DFT results

Formula; Symmetry; System; Method; Remark; V/N [Å^3/atom]; lab value
SrZn2Sb2; P-3m1; at 4 GPa; MACE-MPA-0 (machine-learned potential); -; 25.8; SrZn2Sb2 (P-3m1) at ambient pressure: volume 27.06 Å³/atom (diffraction)
hcp elemental iron; P63/mmc, hexagonal; -1.5% uniaxial strain along [11-20]; PET-OMAD-S (machine-learned potential); -; 9.7; unstrained Fe (Im-3m): volume 11.77 Å³/atom (300 K, diffraction)
InGa3Al2Sb6; Cm, monoclinic; -0.8% uniaxial strain along [010]; PET-MAD-S 1.6 (machine-learned potential); -; 30.0; -
CuPt-ordered InGaSb2; -; -; PBE+D3; -; 32.9; -
LaSc2S4I; P4/mmm, tetragonal; -; r2SCAN; -; 30.8; -
AgTaN2; R-3m, rhombohedral; -; PBEsol; -; 12.3; -
dicadmium stannate; Fd-3m, cubic; -; MACE-MPA-0 (machine-learned potential); -; 14.4; Cd2SnO4 (Pbam): volume 12.51 Å³/atom (diffraction)
CdHgSe2; P3m1, trigonal; -; PBE; -; 30.4; -
carborundum; P-6m2, hexagonal; -1% uniaxial strain along [1-100]; r²SCAN+rVV10; -; 13.9; unstrained SiC (24-layer polytype, R3m): volume 10.37 Å³/atom (diffraction)
PtAs; P63/mmc, hexagonal; -; vdW-DF2; -; 20.7; -
magnesium metasilicate; Cm, monoclinic; at 2.5 GPa; MACE-MPA-0 (machine-learned potential); -; 9.9; MgSiO3 (Pbca) at ambient pressure: volume 10.42 Å³/atom (diffraction)
CdZn4S4Te; R3m; -1% biaxial strain in the (0001) plane; Stillinger-Weber (force field); -; 22.4; -
ZrWN2; P-6m2, hexagonal; -; PET-OMat-S (machine-learned potential); -; 12.9; -
ScYAl4N6; Cm, monoclinic; -; rev-vdW-DF2; -; 12.1; -
Cu2AgSn; Fm-3m, cubic; +0.75% biaxial strain in the (001) plane; MACE-MPA-0 (machine-learned potential); -; 16.1; -
ScGa2Al3N6; Cm, monoclinic; -; PET-MAD-S 1.6 (machine-learned potential); -; 11.4; -
Ta6GeSi; Pm-3, cubic; -; MACE-MPA-0 (machine-learned potential); -; 16.4; -
boron monophosphide; P63/mmc, hexagonal; +0.5% uniaxial strain along [1-100]; vdW-DF-cx; -; 15.8; unstrained BP (F-43m): volume 11.77 Å³/atom (diffraction)
Cd4TeO7; F-43m, cubic; -; LDA; doubtful; 15.5; -
KH2PO3S; Cm, monoclinic; -; PBEsol; -; 14.1; volume 14.40 Å³/atom (293 K, diffraction)
copper zinc tin sulphide; I-42m, tetragonal; -0.8% uniaxial strain along [001]; LDA; -; 19.2; unstrained Cu2ZnSnS4 (I-4): volume 20.02 Å³/atom (293 K, diffraction)
ScNiP; Pnma, orthorhombic; -; PET-OMat-S (machine-learned potential); -; 14.0; -
MgZnCu; Imma, orthorhombic; +1.2% uniaxial strain along [100]; PBE+D3(BJ); -; 14.9; -
SnGeSb4S8; P1, triclinic; -; PBE; -; 29.3; -
Zn3SeTe2; P3m1, trigonal; -; PET-OMAD-S (machine-learned potential); -; 26.1; -
Fe5CoTe6; P-3m1, trigonal; -; PBE; -; 18.4; -
W3MoS2Se6; Pm; +1.5% uniaxial strain along [010]; PET-MAD-S 1.6+D3(BJ) (machine-learned potential); -; 20.3; -
HfZrCN; R3m, rhombohedral; -; SevenNet-l3i5 (machine-learned potential); -; 12.4; -
SnGeTe4; P-3m1, trigonal; -; rev-vdW-DF2; -; 29.6; -
Hf3PtS3Se5; P3m1, trigonal; -; vdW-DF-C09; -; 22.7; -
GeSc2Se2Te2; R3m, rhombohedral; -; PBE+D3(BJ); -; 26.7; -
CoPt; Pm-3m, cubic; -; PET-OMat-S (machine-learned potential); -; 13.6; CoPt (P4/mmm): volume 13.34 Å³/atom (diffraction)